First-principles data

formula, symmetry, case, method, remark, result, experiment
monoclinic CoRh2Se4, C2/m, +5.4% shear deformation between [001] and [010], BEEF-vdW, -, net magnetic moment 0.1 μB per atom, -
monoclinic Bi6Se4S2Te3, Cm, -, rev-vdW-DF2, -, volume 30 Å³ per atom, -
Sn3SSe2Te3, P3m1, -, rev-vdW-DF2, -, volume 28 Å³ per atom, -
beta-MnO2, P42/mnm, -, r²SCAN, -, computed smallest direct gap 0.335 eV, band gap 0.26 eV (powder)
KBiSn2O6, R3, -, MACE-MPA-0 (machine-learned potential), -, bulk modulus 102 GPa, -
monoclinic Hf2TaWNi2Si6, Cm, -, SevenNet-0 (machine-learned potential), -, volume 15 Å³ per atom, -
rhombohedral TaTiNbW4Cr, R-3m, ordered R-3m structure with 0% unlike-atom pairs, LDA, doubtful: it includes the strain energy of another functional's geometry, energy relative to the R3m order 1.441 meV/atom, -
monoclinic Mg2Au3Ag4, C2/m, -, MS-PBEl, -, density of states within about 0.2 eV of the Fermi level 0.236 states/eV per atom, -